Simulation summary

rutile molybdenum dioxide(001), 4.7 Å thick by PBEsol => work function Φ 3.2 eV; vs observed: MoO2 (monoclinic distorted rutile, P21/c): work function 5.15 eV (VLEED)
ordered SnSi1.5Ge0.5C2(11-20) (space group P3m1), 6.9 Å thick by PBE => ionization energy 4.4 eV
rock-salt tantalum carbide(001) (space group Fm-3m), 9.0 Å thick by RPBE => density of states N(E) averaged over approximately EF ± 0.2 eV 0.304 states/eV per atom
MgCd2Zn3O6 (space group P3m1), silver dopant on a cadmium site (site 2 of 2), 1 out of 6 by PBE (remark: doubtful: the moment doesn't fit the electron count, so bands are partly filled on this k-mesh) => total magnetic moment per cell 0.821 μB, max. atomic spin moment ms 0.231 μB
diniobium carbide(10-10) (space group P-3m1), 8.1 Å thick by PBE => work function Φ 3.3 eV
TiPtSi2(100) (space group Pmn2_1), 5.3 Å thick by PBE => surface energy γ 1.7 J/m^2
Ga3PAs2 (space group Imm2), (010) surface, 17.8 Å film by PBE+D3 => electron affinity χ 4.0 eV
Ir3Al (space group Pm-3m) by LDA (VWN) => density of states N(E) averaged over approximately EF ± 0.4 eV 0.930 states/eV per atom